Compound & Symmetry & Case & Method & Theoretical E$_{g}$ (direct) [eV] & experimental value \\
\hline
HgZn3S2Se2 & Pm & - & DFT (LDA) & 0.727 & - \\
α-magnesium sulfate & - & at 7.5 GPa & r2SCAN50 & 12.33 & - \\
monoclinic ordered Mg$_{0.5}$Zn$_{0.5}$O & C2/m, monoclinic & - & HSEsol & 4.168 & Mg0.5Zn0.5O (alloy, P63mc): band gap = 4.5 eV (film) \\
orthorhombic O3 Sr2 Zn1 & Imm2, orthorhombic & - & PBEsol+U & 2.152 & - \\